Mg2Si [Fm-3m], +3% biaxial strain in the (110) plane, other dimensions held
functional: HSE06 hybrid DFT
lowest optical phonon at the zone centre (negative if imaginary): 235.2 cm⁻¹

ordered Cd0.75Zn0.25S0.75Te0.25 [Pm, No. 6]
functional: r2SCAN meta-GGA
hole mass (harmonic mean over directions): 0.334 m_e

Ag2ZnGeTe2Se2 [P1]
functional: B3LYP
calculated smallest direct gap: 1.284 eV

white P [P-1, No. 2], P = 0.5 GPa
functional: r²SCAN+D3(BJ)
remark: without LO-TO splitting
highest zone-center phonon frequency: 622 cm⁻¹
observed: P (orthorhombic A17 black phosphorus, Cmce) at ambient pressure: highest zone-centre phonon 467 cm⁻¹ (Raman)

Ba3Ti2O7 [Fmm2, No. 42], under uniaxial strain of -1.5% in the [010] direction
functional: rigid-ion Morse (force field)
remark: doubtful
energy relative to the unstrained cell: 1.364 meV/atom
uniaxial stress, positive in tension: -2.095 GPa

TiNbCu3Al [Amm2, No. 38]
functional: GGA-PBEsol
density of states within about 0.2 eV of the Fermi level: 0.835 states/eV per atom
shear modulus (Hill average): 38.76 GPa
Young's modulus (Hill average): 107.4 GPa
Drude plasma energy (mean over directions): 2.843 eV
resistivity times mean free path, ρλ (mean over directions): 16.34 10⁻¹⁶ Ω m²
Poisson's ratio (Hill average): 0.385

Ni5AsTe2 [I4/mmm, No. 139]
functional: r²SCAN+rVV10
lowest optical phonon at the zone centre (negative if imaginary): 76.42 cm⁻¹

HfCdGa2 [C2/m, No. 12]
functional: HSE06 hybrid DFT
calculated band gap: 0.00 eV

MoNi [Pmma, No. 51], [001], [100] shear strain component = +4.5%
functional: r2SCAN meta-GGA
remark: without LO-TO splitting
highest zone-center phonon frequency: 266 cm⁻¹

CuSn2 [Fm-3m, No. 225]
functional: HSE06 hybrid DFT
volume: 22.4 Å³ per atom

Ti5Co [P4/mmm, No. 123]
functional: r2SCAN meta-GGA
lowest optical phonon at the zone centre (negative if imaginary): 109.4 cm⁻¹

Hf2RhZn [Fm-3m]
functional: GGA-PBEsol
formation energy: -0.45 eV per atom